With r²SCAN+rVV10, we obtain for MoCrAs<sub>2</sub> in Pmc2<sub>1</sub> an average volume per atom of 14.9 Å³/atom.

With r²SCAN+SOC, we obtain for Ca2La2Pd2CuAg in Cm an average volume per atom of 25.3 Å³/atom.

With DFT-PBEsol, we obtain for InAlGa4PAs5 in Cm an average volume per atom of 23.2 Å³/atom.

With PET-MAD-S 1.6 (machine-learned potential), we obtain for PtSrGe in P2<sub>1</sub>3 an average volume per atom of 24.4 Å³/atom.

Calculations on Cd<sub>2</sub>PbSe<sub>3</sub> in C2/c with MACE-MPA-0 (machine-learned potential) yield an average volume per atom of 25.7 Å³/atom.

With DFT-PBEsol, we obtain for Sn<sub>4</sub>AgSe<sub>5</sub> in I4/m an average volume per atom of 24.7 Å³/atom.

With EAM (force field), we obtain for Ti2CoAl in R3m (remark: doubtful: it relaxed to a cell whose proportions differ from the given one's by over 8%) an average volume per atom of 15.9 Å³/atom.

Calculations on In6AlGaAs6P2 in I4/mmm, #139 with PET-OMat-S (machine-learned potential) yield an average volume per atom of 22.1 Å³/atom.

With DFT-HSE06, we obtain for SrMg3C8 in Cm an average volume per atom of 13.9 Å³/atom.

With PET-OMAD-S (machine-learned potential), we obtain for BiGa<sub>3</sub> in P6<sub>3</sub>/mmc an average volume per atom of 21.8 Å³/atom.

With PET-OMat-S (machine-learned potential), we obtain for Zr<sub>5</sub>HfSc<sub>2</sub>N<sub>8</sub> in I4/mmm an average volume per atom of 11.9 Å³/atom.

With DFT-PBEsol, we obtain for LiAu<sub>2</sub>PO<sub>4</sub> in I-4 an average volume per atom of 12.3 Å³/atom.

With DFT-PBEsol, we obtain for AuPt<sub>2</sub>Fe in R-3m an average volume per atom of 14.8 Å³/atom.

Calculations on HgCdS<sub>2</sub> in Pna2<sub>1</sub> with PET-MAD-S 1.6 (machine-learned potential) yield an average volume per atom of 25.8 Å³/atom.

Calculations on Al2VO5 in Cmcm with DFT-r2SCAN yield an average volume per atom of 10.0 Å³/atom.

Calculations on KZnP in P63/mmc with DFT (LDA) yield an average volume per atom of 22.7 Å³/atom. Measurements on it find a volume of 24.48 Å³/atom (diffraction).